Formula & Symmetry & Case & measured & Method & Result \\
\hline
zinc-blende InAs & F-43m & - & bulk modulus 57.2 GPa & vdW-DF3-opt2 & bulk modulus B 52 GPa \\
ZrO2 & P42/nmc & on the r2SCAN+D4 structure & electronic permittivity 4.9 (tetragonal, average over directions) & r2SCAN & high-frequency dielectric constant ε_∞ 5.08 \\
montebrasite (LiAl(PO₄)(OH)) & - & - & - & r²SCAN+D3 & high-frequency dielectric constant ε_∞ 2.65 \\
Rb₂Cu₂TiS₄ & P4₂/mcm & - & band gap 2.19 eV (optical absorption) & PBEsol & calculated energy gap 1.6 eV \\
Cu2CdSiS4 & Pmn21 & on the r2SCAN structure & band gap 2.45 eV (wurtz-stannite, 300 K, indirect) & r²SCANh & calculated energy gap 2.2 eV \\
ZnAl₂O₄ spinel & - & based on the r2SCAN crystal structure & - & PBE0 & calculated smallest valence-to-conduction band separation at the same k-point 6.72 eV \\
LiSrAl₃N₄ & P1̄ & - & - & revPBE+D3 & length of lattice vector a 5.799 angstrom; unit cell dimension b 7.425 angstrom; unit-cell parameter c 9.867 angstrom; lattice angle α 83.43 °; lattice angle β 76.76 °; angle between the a and b axes 79.53 ° \\
Cr₂GeC MAX phase & - & - & - & vdW-DF2 & enthalpy of formation 0.1 eV/atom \\
BaAl₄Se₇ & Pc & - & - & r²SCAN+D4 & length of lattice vector a 7.659 angstrom; unit cell dimension b 6.535 angstrom; unit-cell parameter c 14.735 angstrom; lattice angle β 121.13 ° \\
β-Na₂S₂ & - & - & - & r²SCAN0 & calculated smallest valence-to-conduction band separation at the same k-point 3.32 eV \\
LaB₄ & P4/mbm & - & volume 11.21 Å³/atom (diffraction) & B3LYP & volume per atom 11 Å3/atom \\
body-centered cubic W & - & - & C44 160 GPa (bcc) & SCAN & C33 570 GPa; C44 144 GPa; C66 144 GPa \\
EuBiW₂O₉ & Pnma & - & - & r²SCAN, corrected for spin-orbit coupling & enthalpy of formation -2.3 eV/atom \\
Li3BO3 & P21/c & - & - & BLYP & length of lattice vector a 3.322 angstrom; unit cell dimension b 9.245 angstrom; unit-cell parameter c 8.446 angstrom; lattice angle β 101.90 ° \\
orthorhombic SiS₂ & Ibam & - & formation enthalpy -250.6 kJ/mol (298 K) & PBE & enthalpy of formation -0.7 eV/atom \\
Ba₂YInSe₅ & Cmc2₁ & - & - & PBE & enthalpy of formation -1.7 eV/atom \\
TiBr2 & P-3m1 & - & a = 3.629, c = 6.492 Å (CdI2 type) & HSE06 & length of lattice vector a 3.892 angstrom; unit-cell parameter c 7.114 angstrom \\
KTA (KTiO(AsO₄)) & - & - & a = 13.138, b = 6.582, c = 10.787 Å (diffraction, on the paper's own axes) & PBE+D3 & length of lattice vector a 13.185 angstrom; unit cell dimension b 6.605 angstrom; unit-cell parameter c 10.794 angstrom \\
α-FeP₄ & - & based on the r2SCAN crystal structure & band gap 0.32 eV (monoclinic, 300 K, thermal gap, twice the resistivity activation energy, resistivity vs temperature) & HISS & calculated energy gap 2.5 eV \\
marcasite-type FeSe2 & Pnnm & - & - & rev-vdW-DF2 & rigidity modulus μ of the isotropic aggregate 95.2 GPa; tensile modulus (isotropic) 228 GPa; isotropic transverse contraction ratio 0.198; C11 225 GPa; C12 48.0 GPa; C13 89.9 GPa \\
orthorhombic perovskite TbFeO₃ & - & - & volume 11.39 Å³/atom (diffraction) & RPBE & volume per atom 12 Å3/atom \\
rock-salt YN & - & - & volume 14.50 Å³/atom (diffraction) & LAK & volume per atom 15 Å3/atom \\
3C-AlN & - & - & AlN (P63mc): volume 10.43 Å³/atom (diffraction) & revPBE+D3 & volume per atom 10 Å3/atom \\
EuCdGeS4 & Ama2 & - & band gap 2.5 eV (orthorhombic) & HSE06+D3 & calculated smallest valence-to-conduction band separation at the same k-point 2.05 eV \\